DFT results

We ran DFT-PBEsol on silicon dioxide (SiO2) (space group I-4) (remark: without LO-TO splitting) and found that its highest zone-center phonon frequency is 1162 cm-1. Measurements on SiO2 (rutile (stishovite), P42/mnm) find a highest zone-centre phonon of 967 cm⁻¹ (Raman scattering). We ran DFT-HSE06 on L12-ordered Ni3Co (remark: without LO-TO splitting) and found that its highest zone-center phonon frequency is 297 cm-1. We ran SevenNet-l3i5 (machine-learned potential) on BaPtGa3 (space group I4mm) (remark: without LO-TO splitting) and found that its highest zone-center phonon frequency is 155 cm-1. We ran SevenNet-0 (machine-learned potential) on Sr2CaPd3Si6 (space group C2/m) (using the Sr2CaNi3Si6 cell parameters) (remark: without LO-TO splitting) and found that its highest zone-center phonon frequency is 372 cm-1. When TiMoCu (space group P4/nmm) is calculated with PET-MAD-S 1.6 (machine-learned potential) (remark: without LO-TO splitting), the highest zone-center phonon frequency is 264 cm-1. When YCd2AsO6 (space group R3) is calculated with SevenNet-l3i5+D3(BJ) (machine-learned potential) (remark: without LO-TO splitting), the highest zone-center phonon frequency is 689 cm-1. We ran MACE-MPA-0+D3(BJ) (machine-learned potential) on In2GaAlAs3P (space group Cm) ((001) plane strained biaxially by +2%) (remark: without LO-TO splitting) and found that its highest zone-center phonon frequency is 339 cm-1. We ran DFT-PBEsol on Cu2GeSSe2 (space group Cmc2_1) (+2.4% biaxial strain in (010), no Poisson relaxation) (remark: without LO-TO splitting) and found that its highest zone-center phonon frequency is 300 cm-1. We ran DFT-r2SCAN on platinum monosulfide (PtS) (space group R3m) (remark: without LO-TO splitting) and found that its highest zone-center phonon frequency is 376 cm-1. When SrMgAg2Si2 (space group P-3m1) is calculated with DFT-PBEsol (remark: without LO-TO splitting), the highest zone-center phonon frequency is 268 cm-1. We ran DFT-PBEsol on Ti2Co2Cu (space group Immm) (using the Ti2Co2Al cell parameters) (remark: without LO-TO splitting) and found that its highest zone-center phonon frequency is 309 cm-1. We ran SevenNet-l3i5 (machine-learned potential) on Sc3LiAl2 (space group P4/mmm) (remark: without LO-TO splitting) and found that its highest zone-center phonon frequency is 314 cm-1. We ran DFT-r2SCAN on MgNi3S4 (space group P-43m) (remark: without LO-TO splitting) and found that its highest zone-center phonon frequency is 465 cm-1. We ran DFT-PBEsol on CsCdGaCl6 (space group P312) (using the CsPbGaCl6 cell parameters) (remark: without LO-TO splitting) and found that its highest zone-center phonon frequency is 260 cm-1. We ran DFT-r2SCAN on NaLiIn2Se4 (space group I-4) (using the NaLiGa2Se4 cell parameters) (remark: without LO-TO splitting) and found that its highest zone-center phonon frequency is 379 cm-1. When aluminium niobate (AlNbO4) (space group F-43m) is calculated with r2SCAN+D3(BJ)-ATM (remark: without LO-TO splitting), the highest zone-center phonon frequency is 1047 cm-1.